Simulation summary

HSE06@PBE gives a sheet of LaOBiS2 (-1.6% biaxial strain in its plane) a computed min. direct gap of 1.287 eV.
PBE+D3 predicts that CsPbI<sub>3</sub> (cesium lead iodide) (I4/mcm) has a computed min. direct gap of 1.405 eV.
WC predicts that wurtzite zinc telluride has a computed min. direct gap of 0.998 eV. As measured, ZnTe (P63mc) has a band gap of 2.3 eV (nanostructure, micro-photoluminescence of single nanowires at room temperature).
HSE06@PBE predicts that InGaP2 (P3m1) (-2% uniaxial strain along [1-100]) has a computed min. direct gap of 1.246 eV. In the lab, unstrained Ga0.5In0.5P (alloy, F-43m) shows a band gap of 1.9 eV (298 K, direct, random alloy (disordered Ga/In)).
WC gives TiZrHf<sub>2</sub>O<sub>8</sub> (Pmm2) (pressure: 4.5 GPa) a computed min. direct gap of 2.799 eV.
HSEsol gives Hf<sub>2</sub>SSe<sub>3</sub> (P3m1) a computed min. direct gap of 1.955 eV. In experiments on Hf2SSe3 (alloy, P-3m1), the band gap is 1.35 eV (300 K, optical absorption edge).
DFT (PBE) predicts that MgO (magnesium oxide) (P4<sub>2</sub>/mnm) (uniaxially strained by +1% along [001]) has a computed min. direct gap of 3.375 eV. In experiments on unstrained MgO (rock-salt, Fm-3m), the band gap is 7.8 eV (approximate).
HSE06@PBE predicts that berlinite-type gallium phosphate ((0001) biaxial strain, ε = +2.4%) has a computed min. direct gap of 6.838 eV. Experiment gives unstrained GaPO4 (P3121) a band gap of 7.1 eV.
LAK predicts that Zn<sub>5</sub>CdMg<sub>2</sub>Te<sub>8</sub> (R3m) has a computed min. direct gap of 1.636 eV.
rev-vdW-DF2 gives BN (boron nitride) (P-6m2) ((0001) biaxial strain, ε = -3%) a computed min. direct gap of 4.654 eV. Experimentally, BN (hexagonal (layered), P63/mmc) has a smallest direct gap of 6.42 eV (film, 300 K, photocurrent excitation spectroscopy).
r2SCAN meta-GGA gives a sheet of Bi5SbSeTe8 (+2% biaxial strain in its plane) a computed min. direct gap of 1.068 eV.
HSE06 hybrid DFT predicts that SiGe<sub>15</sub> (P3m1) has a computed min. direct gap of 0.654 eV.
DFT (PBEsol) predicts that Ga<sub>3</sub>InSe<sub>3</sub>S (P3m1) has a computed min. direct gap of 0.625 eV.
DFT (PBE) gives WTiO<sub>5</sub> (I4mm) a computed min. direct gap of 0.760 eV.
HSE06@PBE predicts that chalcopyrite MgSiN2 (I-42d) (+3% uniaxial strain along [110]) has a computed min. direct gap of 4.965 eV. Experiment gives MgSiN2 (Pna21) a smallest direct gap of 6.35 eV (film, optical transmittance).
HSE06 hybrid DFT gives In<sub>2</sub>PAs (P-4m2) a computed min. direct gap of 0.717 eV.
HSE06@PBE gives NbTaO<sub>5</sub> (Pmm2) (+2.25% [100]/[001] shear strain) a computed min. direct gap of 4.611 eV.
GW (G0W0@PBE) predicts that Zn2SSe (P3m1) has a computed min. direct gap of 2.445 eV.
HSE06 hybrid DFT predicts that Na3H6TaO7 (R3) (+1.6% biaxial strain in the (0001) plane) has a computed min. direct gap of 6.147 eV.
HSE06@PBE predicts that Ta<sub>2</sub>O<sub>5</sub> (tantalum pentoxide) (Pmm2) has a computed min. direct gap of 4.417 eV. Experimentally, Ta2O5 (Amm2) has a band gap of 4.0 eV (powder, diffuse reflectance).
DFT (PBEsol) gives SnTi<sub>2</sub>Pb<sub>3</sub>O<sub>9</sub> (P4mm) ((001) biaxial strain, ε = +0.75%) a computed min. direct gap of 1.948 eV.
HSEsol gives ZrSiC2 (P63mc) (+1.2% biaxial strain in the (0001) plane) a computed min. direct gap of 1.599 eV.
GLLB-SC gives ZnCd<sub>3</sub>Se<sub>4</sub> (Cm) a computed min. direct gap of 1.569 eV.
GLLB-SC predicts that CaMgPI (R3m) (on the lattice of CaMgPBr) has a computed min. direct gap of 3.845 eV.